First-principles data

| Crystal | Symmetry | System | Theory | Remark | Electron effective mass m* [m_0] | lab value |
|---|---|---|---|---|---|---|
| MgGeN2 | R-3m | +1.5% biaxial strain in the (0001) plane | PW91 | - | 0.40 | - |
| antiperovskite Ca3NBi | Pm-3m | - | r2SCAN+rVV10 | - | 0.19 | - |
| wurtzite SiC | - | +2.25% [0001]/[11-20] shear strain | GFN1-xTB (tight binding) | - | 0.55 | unstrained SiC (α, wurtzite, P63mc): electron mass = 0.6 m_e |
| hexagonal ZnS | - | - | PBE+D3 | - | 0.18 | electron mass = 0.28 m_e (experimental value quoted from Madelung's 1992 compilation) |
| zinc-blende GaP | F-43m | +2.4% biaxial strain in the (001) plane | SCAN | - | 0.31 | GaP (F-43m): electron mass = 0.25 m_e (n-type, cyclotron mass, B along [100], pulsed-field cyclotron resonance) |
| HfSiC2 | P3m1 | - | LDA (VWN) | - | 0.33 | - |
| trigonal GeSi3 | P3m1 | - | GFN1-xTB (tight binding) | - | 0.30 | - |
| rutile SnO2 | P42/mnm | under biaxial strain of -1.5% in the (001) plane | PBE | - | 0.19 | unstrained SnO2 (P42/mnm): electron mass = 0.3 m_e (density-of-states) |
| cubic K3AuO (potassium gold oxide) | Pm-3m | (001) biaxial strain, ε∥ = -1.5%, ε⊥ = 0 | PBEsol | doubtful | 0.33 | - |
| hexagonal NaInO2 (sodium indium oxide) | P63/mmc | constrained to the CuInO2 lattice | PBE | - | 0.24 | - |
| wurtzite AlN | P63mc | - | PBEsol | - | 0.30 | - |
| NaCl-type CaS | - | under biaxial strain of +1.5% in the (001) plane | LDA | doubtful | 0.40 | - |